Calculated properties

| Compound | Space group | System | Functional | Remark | Result | observed |
|---|---|---|---|---|---|---|
| LaRu2Si2 | I4/mmm, no. 139 | - | r2SCAN+rVV10 | - | average volume per atom 17.7 Å3/atom | - |
| Tl2Sr3Pb2F12 | Cm, no. 8 | - | r2SCAN meta-GGA | - | formation energy from the elements -3.18 eV atom⁻¹ | - |
| (101)-oriented BaNiP surface | Pnma, no. 62 | non-spin-polarized | r2SCAN meta-GGA | - | γ_surf 0.72 J m-2 | - |
| GaSe, doped with 10^17.2 cm⁻³ Cd, grown at 900 °C with anion share 0.9 | - | - | r2SCAN | - | base-10 logarithm of the hole concentration per cm³ 16.89; compensating charge density (log10 of the value in cm⁻³) 14.3; base-10 logarithm of the equilibrium solubility in cm⁻³ 18.19; supersaturation expressed as a chemical potential difference -0.317 eV | - |
| NdAsO4 | I41/amd | - | DFT (PBEsol) | 4f moments left out | magnetic moment 0.00 Bohr magnetons per atom | - |
| Tl2AgI3 | R-3, no. 148 | - | r2SCAN+rVV10 | - | average volume per atom 34.4 Å3/atom | volume 34.87 Å³/atom (diffraction) |
| LaRuSi3 | I4mm | (100) surface | r2SCAN meta-GGA | - | γ_surf 1.35 J m-2 | - |
| CaMg2S3 | P-3m1 | - | r2SCAN+rVV10 | - | mass density 2.67 g/cm^3; energy relative to competing phases 27 meV/atom; cohesive energy (E_coh) 4.45 eV atom⁻¹ | - |